GLLB-SC run on ordered Mg0.5Cd0.5Te (No. 160) finished: theoretical energy band gap = 2.33 eV
rVV10 run on Ge6SSeTe4 (No. 156) finished: theoretical energy band gap = 0.51 eV
HSE run on Al2In2N2PAs (No. 25), +1% biaxial strain in the (100) plane finished: theoretical energy band gap = 0.00 eV
HSE run on Zr2VC2N (I4/mmm) finished: theoretical energy band gap = 0.00 eV
HSE run on ZnPt2In (Pmm2), +0.5% biaxial strain in the (010) plane finished: theoretical energy band gap = 0.00 eV
r²SCAN+rVV10 run on Pd8Ga (No. 139) finished: theoretical energy band gap = 0.00 eV
evGW0@r²SCAN run on orthorhombic diantimony triselenide (No. 62) finished: theoretical energy band gap = 1.41 eV [expt.: band gap = 1.18 eV (298 K)]
r²SCAN0 run on ordered Hg0.5Cd0.5Se (No. 26) finished: theoretical energy band gap = 1.51 eV
r²SCAN run on MgCd2HgS4 (I-42m), -0.5% biaxial strain in the (001) plane finished: theoretical energy band gap = 1.63 eV
optB88-vdW run on scheelite lutetium vanadate finished: theoretical energy band gap = 2.67 eV [expt.: LuVO4 (I41/amd): band gap = 3.8 eV (single crystal)]
GGA-PBEsol run on BaAg2GeSSe3 (No. 1), +1% uniaxial strain along [100] (remark: doubtful: the gap is so narrow that the bands may be crossed or inverted) finished: theoretical energy band gap = 0.08 eV
HSE03 run on MoAl2 (P2/m) finished: theoretical energy band gap = 0.00 eV [expt.: MoAl2 (phase not stated): band gap = 0 eV (metallic, no gap)]
optB86b-vdW run on ordered WS1.5Se0.5 (No. 156) finished: theoretical energy band gap = 0.94 eV
HSE run on Heusler TaNi2Al, -0.5% biaxial strain in the (001) plane finished: theoretical energy band gap = 0.00 eV [expt.: unstrained TaNi2Al (Heusler, Fm-3m): band gap = 0 eV (a metal, no gap)]
HSE run on Ta2GeC (No. 160) finished: theoretical energy band gap = 0.00 eV
HSE run on Sc2GaN3 (P21/m) finished: theoretical energy band gap = 1.93 eV
mTASK run on Hf2GePtS8 (No. 12), on the lattice of Hf2SnPtS8 finished: theoretical energy band gap = 1.24 eV
B3LYP run on CdIn2SiO6 (R3) finished: theoretical energy band gap = 3.40 eV
r²SCAN run on BeCd3S4 (No. 215) finished: theoretical energy band gap = 2.17 eV
HISS+SOC run on L12 Pt3Sn, +1% biaxial strain in the (111) plane, other dimensions held finished: theoretical energy band gap = 0.00 eV
HSE12 run on silver thioaluminate (AgAlS2) (No. 156) finished: theoretical energy band gap = 3.19 eV [expt.: AgAlS2 (I-42d): band gap = 3.13 eV (single crystal, room-temperature gap)]
LDA run on Mo2Ni (No. 140) finished: theoretical energy band gap = 0.00 eV
HSE run on PdIn2SnBi (No. 156), on the lattice of CuIn2SnBi finished: theoretical energy band gap = 0.00 eV
HSE12s run on Ti2Co2Cu (Immm), on the lattice of Ti2Co2Al finished: theoretical energy band gap = 0.00 eV